With r2SCAN, we obtain for Ta5C2PS2 in P3m1 a V/N of 15.5 Å³ per atom.
Calculations on the potassium manganese vanadium fluoride K₂MnVF₆ in Fm3̄m with PBE yield a maximum magnetic moment on an individual atom of 4.12 μB, a saturation magnetic polarisation Js of 0.16 T and an energy of the lowest non-ferromagnetic order relative to the ferromagnetic state of -32 meV per magnetic atom.
With r2SCAN+rVV10, we obtain for C₄N₄Se in Cmcm a net spin moment of 0.00 μB/atom.
Experimentally, MnTe2 (Pa-3) has a density of 6.15 g/cm³ (from lattice constant). Calculations on pyrite-type manganese ditelluride with r2SCAN yield a crystallographic density Dx of 6.13 g/cm3, an E_hull (compound itself excluded from the hull) of 0 meV per atom, a cohesive energy (E_coh) of 2.99 eV atom⁻¹ and a total DOS at the Fermi energy of 0.02 per eV per atom.
With r2SCAN, we obtain for the lithium titanium rhenium arsenide LiTiReAs in F4̄3m a V/N of 14.0 Å³ per atom.
Calculations on TmN in Fm-3m with PBE (remark: 4f moments left out) yield a net spin moment of 0.00 μB/atom.
Calculations on Ni₂BaTeO₆ in P3̄1m with r2SCAN+U yield a crystallographic density Dx of 5.11 g/cm3 and an E_hull (compound itself excluded from the hull) of 40 meV per atom.
With HSE06, we obtain for ferrous orthophosphate (Fe₃(PO₄)₂) in P2₁/c a calculated electronic band gap of 3.73 eV.
Calculations on YPtGe in Imm2 with PBEsol yield a net spin moment of 0.00 μB/atom.
With r2SCAN, we obtain for the lutetium yttrium tungsten oxide LuYWO₆ in P1̄ a crystallographic density Dx of 8.29 g/cm3, an E_hull (compound itself excluded from the hull) of 74 meV per atom and a cohesive energy (E_coh) of 6.95 eV atom⁻¹.
With r2SCAN+U, we obtain for LiAu2CrF6 in Fm-3m (remark: the magnetic order is undecided) a net spin moment of 0.00 μB/atom.
Calculations on the manganese scandium niobium oxide Mn₂ScNbO₆ in R3 with r2SCAN yield a crystallographic density Dx of 4.96 g/cm3 and a cohesive energy (E_coh) of 6.17 eV atom⁻¹.
Calculations on the rubidium lutetium hafnium oxide RbLuHfO₄ in Pmmn with HSEsol yield a net spin moment of 0.00 μB/atom.
Calculations on intermetallic Ca₆YPt₃ in P6₃mc with PBE yield a formation enthalpy of -0.74 eV atom⁻¹.
Experiment gives YPO4 (I41/amd) an optical gap of 8.55 eV (powder, 7 K, exciton peak in VUV luminescence excitation spectrum) and a density of 4.307 g/cm³ (xenotime (zircon type), 299 K, X-ray density, X-ray diffraction). Calculations on xenotime YPO4 in I41/amd with HSE06 yield a calculated lowest direct bandgap of 8.06 eV, a crystallographic density Dx of 4.25 g/cm3 and an E_hull (compound itself excluded from the hull) of -173 meV per atom.
With r2SCAN, we obtain for lithium aluminum nitride (Li₃AlN₂) in Ibam a shear elastic modulus of 75 GPa and a modulus of elasticity of 178 GPa.
Calculations on the cesium gold iodide Cs₄AuI₃ in Pm3̄m with r2SCAN+rVV10 yield a V/N of 54.4 Å³ per atom.
Calculations on the potassium chromium telluride KCrTe in P4/nmm with r2SCAN yield a maximum magnetic moment on an individual atom of 4.04 μB, a saturation magnetic polarisation Js of 0.00 T and an energy of the lowest non-ferromagnetic order relative to the ferromagnetic state of -283 meV per magnetic atom.
Calculations on BiTe₂Br₄ in P1̄ with r2SCAN+D4 yield a V/N of 35.9 Å³ per atom.
Calculations on intermetallic CoNi₅ in C2/m with r2SCAN yield a V/N of 10.5 Å³ per atom.
With r2SCAN, we obtain for IrOF₃ in Cc a crystallographic density Dx of 6.66 g/cm3, an E_hull (compound itself excluded from the hull) of 121 meV per atom and a cohesive energy (E_coh) of 3.83 eV atom⁻¹.
With HSE06, we obtain for CuYGeS₃ in Cmcm a formation enthalpy of -1.02 eV atom⁻¹.
With r2SCAN+rVV10, we obtain for the vanadium molybdenum technetium chloride V₂MoTc₂Cl₁₅ in C2 a maximum magnetic moment on an individual atom of 2.00 μB and a saturation magnetic polarisation Js of 0.00 T.
Calculations on the thorium nickel phosphide ThNiP in P6₃/mmc with r2SCAN yield a V/N of 18.4 Å³ per atom.